ZrCl4 (Pca21) by HSE → calculated lowest direct bandgap 4.85 eV, calculated SOC-corrected band gap 4.84 eV
Hg6Ge2O7 (C2/m) by HSE → calculated lowest direct bandgap 2.82 eV, calculated SOC-corrected band gap 2.51 eV, calculated minimum direct band gap with spin-orbit coupling 2.86 eV
AgPdF6 (Cc) by HSE → calculated lowest direct bandgap 2.38 eV
LiTlY2Cl8 (P2/m) by HSE → calculated lowest direct bandgap 4.38 eV, calculated SOC-corrected band gap 3.99 eV, calculated minimum direct band gap with spin-orbit coupling 4.36 eV
FeScIrO6 (P-31c) by HSE → calculated lowest direct bandgap 1.52 eV
Cs2CeAs2O6 (C2/m) by HSE → calculated lowest direct bandgap 2.51 eV, calculated SOC-corrected band gap 2.43 eV
rock-salt YbSe (Fm-3m) by HSE → calculated lowest direct bandgap 1.10 eV, calculated SOC-corrected band gap 0.31 eV, calculated minimum direct band gap with spin-orbit coupling 0.51 eV [expt.: band gap = 1.45 eV (upper end of a quoted experimental range)]
Sr2PbSnO6 (P21/c) by HSE → calculated lowest direct bandgap 2.30 eV, calculated SOC-corrected band gap 2.30 eV, calculated minimum direct band gap with spin-orbit coupling 2.30 eV